Computed values

Task: estimate the DFT-r2SCAN result for FePd5Pt4Cu2 [P4/mmm].
Answer: volume 14.4 Å³/atom

Task: estimate the DFT-r2SCAN result for BaNb7O9 [P4/mmm].
Answer: volume 12.9 Å³/atom
Experiment gives BaNb7O9 (P4/mmm) a volume of 12.86 Å³/atom (diffraction).

Task: estimate the DFT-r2SCAN result for the La-Pt compound La2Pt [Pnma, no. 62].
Answer: volume 34.4 Å³/atom

Q: What does DFT-r2SCAN give for the Li-Pt-Al compound LiPt2Al [Fm-3m, no. 225]?
A: The volume is 13.3 Å³/atom.

Q: What does DFT-PBEsol give for tantalum niobium palladium telluride (Ta4Nb2PdTe) [Cmcm, no. 63]?
A: The volume is 18.9 Å³/atom.

Q: What does r2SCAN+U give for YFe2O5 [P21/c]?
A: The volume is 11.2 Å³/atom.

Task: estimate the DFT-HSE06 result for epsilon-Bi2O3 [Pccn].
Answer: volume 19.1 Å³/atom
Experimentally, it has a volume of 17.62 Å³/atom (293 K, diffraction).

Task: estimate the DFT-r2SCAN result for Ba8BiZn4W3O24 [Pm-3m].
Answer: volume 13.7 Å³/atom

Q: What does DFT-r2SCAN give for the Sc-Fe-Rh compound Sc2FeRh [Fm-3m, no. 225]?
A: The volume is 16.7 Å³/atom.

Q: What does DFT-r2SCAN give for aluminum tantalum nitride (AlTaN2) [P63/mmc, no. 194]?
A: The volume is 9.5 Å³/atom.

Task: estimate the DFT-HSE06 result for ilmenite-type nickel titanate.
Answer: volume 10.0 Å³/atom
Experimentally, it has a volume of 10.08 Å³/atom (diffraction).

Q: What does r2SCAN+rVV10 give for K2SbAs [P21/c]?
A: The volume is 33.7 Å³/atom.

Task: estimate the r2SCAN+rVV10 result for Pr3SbSe3 [C2, no. 5].
Answer: volume 27.1 Å³/atom

Task: estimate the DFT-r2SCAN result for Cs5BaPd9Se12 [Fmm2].
Answer: volume 28.7 Å³/atom

Q: What does DFT-r2SCAN give for Co4Si3P [R3]?
A: The volume is 10.5 Å³/atom.

Q: What does DFT-r2SCAN give for TiVGaC [Pnma]?
A: The volume is 12.6 Å³/atom.